Calculated properties

crystal & space group & case & theory & remark & result & expt. \\
\hline
monoclinic InGa$_3$Al$_2$N$_6$ & #5 & (100)-oriented surface, 4.8 Å thick film & optPBE-vdW & - & ionization energy 5.71 eV & - \\
LaScCu4(10-10) & P6/mmm & 7.3 Å film & r2SCAN+rVV10 & - & WF 3.88 eV & - \\
tetragonal Ti$_3$VFe$_4$ & #123 & (110)-oriented surface, 4.1 Å thick film & r2SCAN & doubtful & magnetization M 0.25 μB/atom & - \\
rhombohedral Y$_4$PdZn$_2$Al & #166 & (10$\bar{1}$0)-oriented surface, 7.2 Å thick film & PBEsol & - & surface energy γ 1.34 J/m² & - \\
monoclinic ordered Cs$_{0.5}$Rb$_{0.5}$SbS$_2$ & #5 & - & r2SCAN & - & computed E$_g$ 2.08 eV & - \\
monoclinic Y$_2$FeC$_2$ & #12 & - & HSE06 & - & magnetization M 0.37 μB/atom & - \\
tetragonal NbSn$_2$ & #139 & - & PBEsol & - & density of states N(E) averaged over approximately E$_F$ ± 0.2 eV 0.382 states/eV per atom; average Fermi velocity 5.842 10⁵ m/s & - \\
tetragonal VRh$_6$Ga & #123 & iridium-on-rhodium substitution ($\mathrm{Ir_{Rh}}$) (next to 8 Rh and 4 V), 1 in every 24 substituted & r2SCAN+rVV10 & - & density of states N(E) averaged over approximately E$_F$ ± 0.4 eV 0.814 states/eV per atom & - \\
Hg2Zn5S4Se3 & Cm & neutral S vacancy (site 2 of 4), 42-atom cell, from the pure elements & r2SCAN+D4+SOC & doubtful: it includes the strain energy of another functional's geometry & defect formation energy 4.30 eV & - \\
artroeite (H$_2$PbAlO$_2$F$_3$) & - & neutral fluorine interstitial ($\mathrm{F_{i}}$), 36-atom host supercell, chemical potentials taken from the elemental phases & SevenNet-l3i5 (machine-learned potential) & - & defect formation energy -1.11 eV & - \\
tetragonal MnIr$_2$Al$_3$ & #123 & (101)-oriented surface, 11.2 Å thick film & HSE12 & doubtful: it includes the strain energy of another functional's geometry & surface energy γ 2.26 J/m² & - \\
rhombohedral Fe$_5$Co$_2$Ni & #160 & manganese-on-iron substitution ($\mathrm{Mn_{Fe}}$) (site 2 of 5), 1 in every 20 substituted & MACE-MPA-0 (machine-learned potential) & - & substitutional energy 0.11 eV & - \\
monoclinic niobium oxide triiodide & #5 & vanadium-on-niobium substitution, 1 in every 6 substituted & r2SCAN+rVV10 & - & substitutional energy 1.15 eV & - \\
monoclinic TaNb$_4$Se$_2$S$_2$ & #12 & phosphorus-on-sulfur substitution ($\mathrm{P_{S}}$), 1 in every 6 substituted & PET-OMAD-S (machine-learned potential) & - & substitutional energy 0.24 eV & - \\
tetragonal MgY$_4$Te$_5$ & #87 & (100)-oriented surface, 9.6 Å thick film & PET-OMat-S (machine-learned potential) & - & surface energy γ 0.35 J/m² & - \\
orthorhombic ordered In$_{0.125}$Ga$_{0.25}$Al$_{0.625}$N & #21 & neutral aluminum antisite on the gallium site ($\mathrm{Al_{Ga}}$), 32-atom host supercell, chemical potentials taken from the elemental phases & PBEsol+D3(BJ) & doubtful: it includes the strain energy of another functional's geometry & defect formation energy -1.68 eV & - \\
monoclinic Ru$_6$Pt & #12 & (100)-oriented surface, 4.4 Å thick film & PBEsol & - & density of states N(E) averaged over approximately E$_F$ ± 0.2 eV 1.576 states/eV per atom & - \\
K2HfH6 & P-62m & rubidium substitutional on potassium, 1 in 12 & HSE06 & - & substitutional energy 0.22 eV & - \\
Dion–Jacobson phase CsSr$_2$Nb$_3$O$_{10}$ & - & - & r2SCAN & - & unit-cell parameter a 3.944 Å; unit-cell parameter c 15.41 Å & a = 3.908, c = 15.414 Å (diffraction) \\
monoclinic Mg$_2$AlNb$_6$C$_3$ & #8 & - & PBEsol & doubtful: it relaxed to a cell whose proportions differ from the given one's by over 8% & cell volume per atom 15.2 A^3/atom & - \\
tetragonal YRuGa$_5$ & #123 & - & r2SCAN & - & unit-cell parameter a 4.281 Å; unit-cell parameter c 6.877 Å & - \\
orthorhombic Cd$_2$HgS$_3$ & #36 & (100)-oriented surface, 18.6 Å thick film & PBEsol+D3 & - & ionization energy 5.79 eV & - \\
orthorhombic ordered Mg$_{2.5}$Zn$_{0.5}$Ag & #55 & neutral zinc vacancy ($\mathrm{V_{Zn}}$), cell size N$_{atoms}$ = 32 & LDA & - & density of states N(E) averaged over approximately E$_F$ ± 0.4 eV 0.295 states/eV per atom & - \\
rhombohedral Zn$_{23}$CdS$_4$Se$_{20}$ & #146 & - & r2SCAN+SOC & - & computed largest E$_g$ near the Fermi energy 1.767 eV; computed occupied-unoccupied gap 1.767 eV & - \\